First-principles data

CrZn$_{4}$, (110) surface slab, slab thickness ca. 13 Å, Miller indices {210} in the underlying cubic lattice, Cu substitution at the outermost Zn positions / HSE06 / electron work function: 4.40 eV
Ca$_{6}$AuSb$_{2}$ in P$\bar{6}$2m, (10$\bar{1}$0) facet, d$_{slab}$ = 21.3 Å / PET-OMat-S (machine-learned potential) / γ$_{surf}$: 0.44 J m⁻²
ThCrS3 in Pnma, (001) surface, 11.7 Å film / HSE06 (remark: not the ground state) / max. atomic spin moment m$_{s}$: 3.393 μB
AgAlS$_{2}$ in Pna2$_{1}$, (100) facet, d$_{slab}$ = 13.2 Å / HSE06 / calculated energy gap: 2.89 eV; vs experiment: bulk AgAlS2 (I-42d): band gap = 3.19 eV (single crystal, 300 K, thermoreflectance)
V2Pd5 in C2/c, (001) surface, 10.5 Å film / HISS (remark: doubtful) / electron work function: 4.33 eV
Co$_{2}$Cu$_{5}$ in C2/m, (100) facet, d$_{slab}$ = 4.1 Å / optPBE-vdW (remark: doubtful: it includes the strain energy of another functional's geometry) / γ$_{surf}$: 1.75 J m⁻²
ScAlO$_{3}$, (010) surface slab, thickness t ≈ 8 Å (ordered-cell indices), Ga substitution at the outermost Sc sites / r2SCAN / electron affinity χ: 3.22 eV
Ge$_{13}$Si$_{3}$ in Cm, Mn atom occupying a Si lattice site (site 2 of 3), on 1 of 12 sublattice sites / HISS / calculated energy gap between occupied and unoccupied states: 0.000 eV / total spin magnetic moment of the cell: 3 μB / max. atomic spin moment m$_{s}$: 4.177 μB
Ir2BiO6 in P-31m / HISS (remark: not the ground state) / density of states N(E) averaged over approximately E$_{F}$ ± 0.2 eV: 0.117 states/eV per atom / degree of spin polarisation around E$_{F}$: -76.31 % / max. atomic spin moment m$_{s}$: 0.747 μB
Au$_{6}$Ag$_{5}$Sn, (010) surface slab, ~9 Å slab cut parallel to {11-20} of the hexagonal parent structure, with Li occupying the outermost Ag sites / LDA / density of states N(E) averaged over approximately E$_{F}$ ± 0.2 eV: 0.322 states/eV per atom
D0c Pt$_{3}$Al / r2SCAN / unit cell dimension a: 5.472 Å / unit cell dimension c: 7.882 Å
hcp Ca in P63/mmc, (0001) surface, 16.0 Å film / r²SCAN+D4 (remark: doubtful: it includes the strain energy of another functional's geometry) / γ$_{surf}$: 0.52 J m⁻²